formula & symmetry & system & observed & functional & remark & result \\
\hline
HfPt$_2$Te$_6$ & No. 148 & - & - & r2SCAN+D3(BJ) & - & density ρ 8.494 g/cm³; average nearest-neighbour interatomic distance 2.728 angstrom; cell parameter a 6.815 angstrom; c-axis length 19.45 angstrom; ⟨d$_{NN}$⟩ (Te site, 3-fold coordination) 2.766 angstrom \\
PtSeSO8 & Cm & -0.8% biaxial strain in the (010) plane & - & r2SCAN+rVV10 & - & calculated bandgap energy 2.21 eV \\
LaAgSi & I41md & +2.4% biaxial strain in the (001) plane & - & PET-MAD-S 1.6 (machine-learned potential) & - & volume 24.4 Å^3/atom \\
cubic LaFeO3 & Pm-3m & - & LaFeO3 (perovskite, Pnma): density = 6.631 g/cm³ (from unit-cell volume) & DFT (r2SCAN) & - & cell parameter a 3.889 angstrom; density ρ 6.853 g/cm³; average nearest-neighbour interatomic distance 2.106 angstrom; average distance from La to its 12 nearest neighbors 2.750 angstrom \\
YNi2Si2 & I4/mmm & -1% biaxial strain in the (110) plane & unstrained YNi2Si2 (I4/mmm): volume = 14.97 Å³/atom (diffraction) & OFR2 & - & volume 14.5 Å^3/atom \\
Ga$_2$AlInN$_2$As$_2$ & No. 6 & - & - & vdW-DF-cx & - & calculated bandgap energy 0.00 eV \\
2H β-GaSe & - & biaxial ε$_∥$ = +2%, (10$\bar{1}$0) plane & unstrained GaSe (hexagonal layered (beta), P63/mmc): highest zone-centre phonon = 306.4 cm⁻¹ (single crystal, Raman scattering) & HSE06+D3 & without LO-TO splitting & highest-frequency Γ mode without LO–TO splitting 309 cm^-1 \\
Ti$_4$Ru & No. 166 & - & - & DFT (LDA) & - & ΔH$_f$ -0.34 eV/atom \\
Ag$_2$TeF$_6$ & No. 162 & - & - & DFT-PBEsol & doubtful: it relaxed to a cell whose proportions differ from the given one's by over 8% & volume 16.1 Å^3/atom \\
BaRaPdO$_3$ & No. 15 & - & - & DFT-PBEsol & - & shear sound speed (polycrystalline) 2.319 km s⁻¹; elastic Debye temperature θ$_D$ 296.4 K \\
BaAl2O4 & P6322 & +1.8% shear strain between [1-100] and [0001] & unstrained BaAl2O4 (P63): refractive index = 1.683 (at 589 nm) & DFT (r2SCAN) & - & lowest ω$_{opt}$(Γ) (< 0 if imaginary) 60.13 cm^-1; mean high-frequency relative permittivity 2.855; isotropically averaged refractive index n(λ → ∞) 1.690 \\
Cs$_2$K$_2$Mg$_4$SbAs$_3$ & No. 107 & biaxial ε$_∥$ = +1.5%, (001) plane & - & hybrid DFT (HSE06) & - & cell parameter a 6.705 angstrom; c-axis length 16.82 angstrom; density ρ 3.460 g/cm³; average nearest-neighbour interatomic distance 3.044 angstrom; minimum first-shell distance around Sb 2.905 angstrom; maximum first-shell Sb–neighbour separation r$_{max}$ 2.905 angstrom \\
Mg2AlGa3O8 & R-3m & - & - & hybrid DFT (HSE06) & - & calculated bandgap energy 5.38 eV \\
Mg$_4$SbPN$_6$ & No. 8 & - & - & AFQMC & - & E$_{coh}$ 4.272 eV/atom \\
AgHg$_2$AlO$_4$ & No. 121 & - & - & HISS & doubtful & calculated minimum vertical band gap 1.597 eV \\
HfMoCo$_4$ & No. 216 & - & - & SevenNet-l3i5 (machine-learned potential) & - & ΔH$_f$ -0.24 eV/atom \\
LiCa$_4$Al$_3$N$_6$ & No. 229 & - & - & hybrid DFT (HSE06) & - & calculated minimum vertical band gap 1.144 eV; polycrystalline shear modulus in the Voigt-Reuss-Hill approximation 36.97 GPa; modulus of elasticity (Hill average) 93.64 GPa; C11 120.3 GPa; C12 40.02 GPa; C44 35.01 GPa \\
NaYSeTe & No. 24 & - & - & DFT (r2SCAN) & doubtful: it relaxed to a cell whose proportions differ from the given one's by over 8% & orientationally averaged effective hole mass (harmonic average) 0.983 m₀ \\
Ba$_2$AlBiO$_6$ & No. 225 & - & - & SevenNet-0 (machine-learned potential) & - & ΔH$_f$ -2.24 eV/atom \\
ordered GeS$_{0.5}$Se$_{1.5}$ & No. 8 & biaxial ε$_∥$ = -2.4%, (001) plane & - & SevenNet-l3i5+D3(BJ) (machine-learned potential) & doubtful: it relaxed to a cell whose proportions differ from the given one's by over 8% & lowest ω$_{opt}$(Γ) (< 0 if imaginary) 55.94 cm^-1 \\
Co$_2$Pt$_2$IrAl & No. 99 & lattice fixed to that of Co$_2$Pt$_2$NiAl & - & DFT (r2SCAN) & - & lowest ω$_{opt}$(Γ) (< 0 if imaginary) 81.42 cm^-1 \\
MgCdSTe & No. 156 & under uniaxial strain of +0.5% in the [0001] direction & - & optPBE-vdW & without LO-TO splitting & highest-frequency Γ mode without LO–TO splitting 334 cm^-1 \\
SrN3I & P21/m & - & - & DFT-PBEsol & - & polycrystalline shear modulus in the Voigt-Reuss-Hill approximation 18.20 GPa; modulus of elasticity (Hill average) 46.56 GPa; polycrystalline Poisson's ratio ν (Hill average) 0.279; longitudinal wave velocity of the polycrystalline aggregate 3.712 km s⁻¹; shear sound speed (polycrystalline) 2.055 km s⁻¹ \\
tetragonal Cr$_2$B & - & - & - & optB88-vdW & - & ΔH$_f$ -0.34 eV/atom \\